Simulation summary

Q: What does PET-MAD-S 1.6 (machine-learned potential) give for GeSi₅ in I4̄m2, tetragonal (remark: without LO-TO splitting)?
A: The highest-frequency Γ mode without LO–TO splitting is 498 cm⁻¹.

Task: estimate the PBEsol result for ordered AlSb₀.₂₅As₀.₇₅ in P4̄3m, cubic (+1.5% biaxial strain in the (001) plane) (remark: without LO-TO splitting).
Answer: highest-frequency Γ mode without LO–TO splitting 382 cm⁻¹

Q: What does PBEsol give for ordered KTa₀.₅Nb₀.₅O₃ in P4/mmm, tetragonal (+2% biaxial strain in the (001) plane, other dimensions held) (remark: without LO-TO splitting)?
A: The highest-frequency Γ mode without LO–TO splitting is 811 cm⁻¹.

Task: estimate the MACE-MPA-0 (machine-learned potential) result for MgZnGe2O6 in R3 (remark: without LO-TO splitting).
Answer: highest-frequency Γ mode without LO–TO splitting 651 cm⁻¹

Q: What does GFN1-xTB (tight binding) give for ordered InAs₀.₇₅P₀.₂₅ in P4̄3m, cubic (+2.4% biaxial strain in the (001) plane) (remark: without LO-TO splitting)?
A: The highest-frequency Γ mode without LO–TO splitting is 315 cm⁻¹.

Task: estimate the PET-OMat-S (machine-learned potential) result for Sn₆Ni₂Co in Immm, orthorhombic (remark: without LO-TO splitting).
Answer: highest-frequency Γ mode without LO–TO splitting 183 cm⁻¹

Task: estimate the r2SCAN+rVV10 result for In₃SbSe₃Te₃ in Pm, monoclinic (remark: without LO-TO splitting).
Answer: highest-frequency Γ mode without LO–TO splitting 196 cm⁻¹

Q: What does MACE-MPA-0 (machine-learned potential) give for a two-dimensional (2D) nanosheet of ReSeTe (remark: without LO-TO splitting)?
A: The highest-frequency Γ mode without LO–TO splitting is 178 cm⁻¹.

Task: estimate the PBEsol result for Mg2ZnO3 in Immm (-2.4% biaxial strain in the (010) plane) (remark: without LO-TO splitting).
Answer: highest-frequency Γ mode without LO–TO splitting 534 cm⁻¹

Q: What does r2SCAN+rVV10 give for sphalerite-type CdTe (remark: without LO-TO splitting)?
A: The highest-frequency Γ mode without LO–TO splitting is 141 cm⁻¹.
In experiments on it, the highest zone-centre phonon is 141 cm⁻¹ (Raman scattering).

Task: estimate the PBE+D3(BJ) result for 2H-WSe2 in P63/mmc (-2% biaxial strain in the (0001) plane) (remark: without LO-TO splitting).
Answer: highest-frequency Γ mode without LO–TO splitting 312 cm⁻¹
Experiment gives unstrained WSe2 (P63/mmc) a highest zone-centre phonon of 310 cm⁻¹ (resonant Raman scattering).

Q: What does PET-OMat-S (machine-learned potential) give for Ba2AsSbS6 in Fm-3m (remark: without LO-TO splitting)?
A: The highest-frequency Γ mode without LO–TO splitting is 294 cm⁻¹.

Task: estimate the r2SCAN result for rock salt TiC in Fm3̄m, cubic (remark: without LO-TO splitting).
Answer: highest-frequency Γ mode without LO–TO splitting 508 cm⁻¹

Q: What does PET-OMAD-S (machine-learned potential) give for Al₂NP in P3m1, trigonal (+2% biaxial strain in the (11-20) plane) (remark: without LO-TO splitting)?
A: The highest-frequency Γ mode without LO–TO splitting is 610 cm⁻¹.

Q: What does PBEsol give for C in Fd3̄m, cubic (+1.5% uniaxial strain along [001]) (remark: without LO-TO splitting)?
A: The highest-frequency Γ mode without LO–TO splitting is 1294 cm⁻¹.
When unstrained C (diamond, Fd-3m) is measured, the highest zone-centre phonon is 1332 cm⁻¹ (single crystal, T2g, Raman).

Task: estimate the MACE-MPA-0 (machine-learned potential) result for Co₂RuSi₆ in P3̄m1, trigonal (remark: without LO-TO splitting).
Answer: highest-frequency Γ mode without LO–TO splitting 355 cm⁻¹

Task: estimate the MACE-MPA-0 (machine-learned potential) result for ordered Ta₀.₁₂₅Nb₀.₈₇₅C in P2/m, monoclinic (remark: without LO-TO splitting).
Answer: highest-frequency Γ mode without LO–TO splitting 672 cm⁻¹

Task: estimate the PET-OMat-S+D3(BJ) (machine-learned potential) result for wurtzite InN (+2.4% shear strain between [0001] and [1-100]) (remark: without LO-TO splitting).
Answer: highest-frequency Γ mode without LO–TO splitting 554 cm⁻¹
When InN (F-43m) is measured, the highest zone-centre phonon is 457 cm⁻¹ (film, Raman scattering).

Task: estimate the MACE-MPA-0 (machine-learned potential) result for ordered In₀.₅Ga₀.₅P in P3m1, trigonal (remark: without LO-TO splitting).
Answer: highest-frequency Γ mode without LO–TO splitting 338 cm⁻¹
Measurements on In0.5Ga0.5P (alloy, F-43m) find a highest zone-centre phonon of 372 cm⁻¹ (infrared transmission).

Q: What does PBE give for KI in P6₃/mmc, hexagonal (at 1 GPa) (remark: without LO-TO splitting)?
A: The highest-frequency Γ mode without LO–TO splitting is 146 cm⁻¹.
In experiments on KI (Fm-3m), the highest zone-centre phonon is 101 cm⁻¹ (film, far-infrared transmission).

Q: What does PBEsol give for ZnSe in P6₃mc, hexagonal (on the lattice of ZnS) (remark: without LO-TO splitting)?
A: The highest-frequency Γ mode without LO–TO splitting is 289 cm⁻¹.
As measured, unstrained ZnSe (zincblende, F-43m) has a highest zone-centre phonon of 207 cm⁻¹ (Raman scattering).

Q: What does Stillinger-Weber (force field) give for Zn₂CdTe₃ in I4̄m2, tetragonal (+3% shear strain between [001] and [110]) (remark: without LO-TO splitting)?
A: The highest-frequency Γ mode without LO–TO splitting is 270 cm⁻¹.

Task: estimate the PBE result for fluorite-type PtAl2 in Fm-3m (remark: without LO-TO splitting).
Answer: highest-frequency Γ mode without LO–TO splitting 283 cm⁻¹

Task: estimate the PBE result for InTe in I4/mcm (remark: without LO-TO splitting).
Answer: highest-frequency Γ mode without LO–TO splitting 175 cm⁻¹